DFT results

BaPb5O6 (C2/m)
functional: DFT-HSE06
theoretical energy gap: 1.46 eV

BaO$_6$SrVY (I-4), at the lattice parameters of BaSrYTaO$_6$
functional: LAK
theoretical E$_g$^dir: 1.931 eV

Li$_4$NiPtSe$_4$ (Cm)
functional: DFT-PBEsol
remark: doubtful: the gap is so narrow that the bands may be inverted
electron effective mass m*: 0.52 m_e

PtNb2S6 (C2/m), at 2 GPa
functional: DFT (LDA)
near-Fermi-level density of states (DOS, window half-width ≈ 0.2 eV): 0.177 states/eV per atom

Ge$_6$Ru$_6$Ti (P6/mmm), at the lattice parameters of TiCo$_6$Ge$_6$
functional: DFT-HSE06
magnetization M: 0.25 μB per atom

LiNbPt2 (P4/mmm)
functional: MACE-MPA-0 (machine-learned potential)
cell volume per atom: 14.8 A^3/atom

Ir$_3$Y$_2$Zr (P4/mmm), -1% (001) biaxial strain
functional: BLYP
theoretical energy gap: 0.00 eV

Nb$_{11}$W (Immm)
functional: DFT-HSE06
remark: doubtful: it includes the strain energy of another functional's geometry
ΔE$_f$: 0.00 eV per atom

GeS$_2$ (germanium disulphide) (Fd-3m)
functional: DFT-r2SCAN
ΔE$_f$: -0.25 eV per atom
experiment: GeS2 (P21/c): formation enthalpy = -125 kJ/mol (at 298 K, by fluorine bomb calorimetry)

CMgTi$_2$ (R3m)
functional: HISS
theoretical energy gap: 0.00 eV

TiSnSSe3 (Cm)
functional: DFT (LDA)
remark: doubtful: it includes the strain energy of another functional's geometry
ΔE$_f$: -0.77 eV per atom

CGa$_2$Mo$_2$ (P6$_3$/mmc), under uniaxial strain of +1.6% in the [0001] direction
functional: WC
near-Fermi-level density of states (DOS, window half-width ≈ 0.2 eV): 0.410 states/eV per atom